compound  symmetry  case  method  remark  result  experiment
MgPb2Se3  P-3m1, #164  tellurium-for-selenium substitution (next to 6 Pb), 1 in 12  HISS  -  theoretical maximum bandgap in the neighbourhood of the Fermi energy 0.935 eV; theoretical energy gap between occupied and unoccupied states 0.935 eV  -
LaNiN  P4_2/mmc, #131  oxygen-for-nitrogen substitution, 1 in 8  r2SCAN  -  ΔE_sub -2.21 eV  -
Fe2TlSe2  I4/mmm, #139  -  r2SCAN  doubtful: the cell's symmetry or starting geometry may have kept it from a lower structure  cell length a 3.836 Å; c-axis length 14.72 Å  a = 3.89, c = 14 Å
AgBrCl  Cm, #8  sheet, 4 layers  r²SCAN+D3(BJ)  -  N(E) within ~0.2 eV of E_F 0.716 states/eV per atom  -
Mg2CdZnO4  Cm, #8  (010) slab, 6.7 Å film  r2SCAN  -  surface energy 1.19 J/m²  -
double perovskite lanthanum zinc titanate  -  -  HSEsol  -  theoretical maximum bandgap in the neighbourhood of the Fermi energy 4.714 eV; theoretical energy gap between occupied and unoccupied states 4.714 eV  band gap = 3.9 eV (powder, diffuse reflectance)
Sr2N2I  C2/c  O substituting for N, 1 in 12  r2SCAN  -  cell length a 15.82 Å; cell length b 4.270 Å; c-axis length 6.987 Å; d_avg (doped site to nearest atom) 1.481 Å; per-atom volume change ΔV/V_0 -0.299 %  -
Nb5Te4  I4/m  Ge substituting for Nb (12-fold site), 1 in 15  PBEsol  -  ΔE_sub 0.59 eV  -
CaCoNiGe2  I-4m2  (100) surface, 7.9 Å film  PBEsol  -  theoretical VBM–CBM gap 0.00 eV  -
In5N3As2  R-3m, #166  (11-20) slab, 3.5 Å film  r²SCAN+D4  -  theoretical direct band gap 0.821 eV  -
CuIn  I4/m, #87  -  r²SCAN+SOC  -  N(E) within ~0.2 eV of E_F 0.334 states/eV per atom  -
K2FeO6I  Fm-3m, #225  neutral helium interstitial defect, 40-atom cell  r2SCAN  not the ground state  largest atomic shift in the host crystal 0.151 Å  -
Zr4Ru7Ge6  Im-3m, #229  lead-for-germanium substitution, 1 in 12  HSE06  -  N(E) within ~0.4 eV of E_F 0.198 states/eV per atom  -
Ti2Pt9Pd  P4/mmm  Cu substituting for Pt (site 3 of 4), 1 in 18  HSE06  -  ΔE_sub 0.45 eV  -
In2Ga5P3Sb4  Cm  N substituting for P (next to 4 In), 1 in 9  PBEsol  doubtful: it includes the strain energy of another functional's geometry  ΔE_sub 1.18 eV  -
RhPdAs  P-62m, #189  (10-10) slab, 22.3 Å film  r²SCAN+D3(BJ)  -  surface energy 1.93 J/m²  -
TiIrCoSi  F-43m, #216  magnesium-for-titanium substitution, 25% Mg  WC  not the ground state  total spin magnetic moment of the cell 6 μ_B; maximum local spin moment 1.209 μ_B  -
Co5Pt2Pd  I4/mmm  -  r2SCAN  doubtful: the cells may be in different spin or electronic states, so their differences needn't come from the stated change  cell length a 5.341 Å; c-axis length 7.207 Å  -
stannite Cu2HgSnTe4  -  nickel-for-mercury substitution, 1 in 4  MACE-MPA-0+D3(BJ) (machine-learned potential)  -  ΔE_sub 0.17 eV  -
Lu4Co2Sn5  C2/m, #12  -  HSE06  -  theoretical VBM–CBM gap 0.00 eV  -
MgIrRhAl  F-43m, #216  -  vdW-DF2  -  N(E) within ~0.2 eV of E_F 0.292 states/eV per atom; Fermi-surface average of v_F 8.661 10⁵ m/s; Voigt–Reuss–Hill shear modulus 78.70 GPa; polycrystalline Young's modulus (Hill) 200.6 GPa; elastic stiffness constant C11 255.8 GPa; elastic stiffness constant C12 94.68 GPa  -
Ca2AuCu  P4/mmm, #123  neutral gold vacancy, 32-atom cell  HSEsol  -  N(E) within ~0.4 eV of E_F 0.569 states/eV per atom  -
Ti4SiBi2  I4/mcm, #140  (101) slab, 11.1 Å film  r2SCAN  -  N(E) within ~0.2 eV of E_F 0.938 states/eV per atom  -
Ti4Cu3Al  P4mm, #99  molybdenum-for-titanium substitution (site 2 of 4), 1 in 16  r²SCAN+SOC  -  N(E) within ~0.4 eV of E_F 0.585 states/eV per atom  -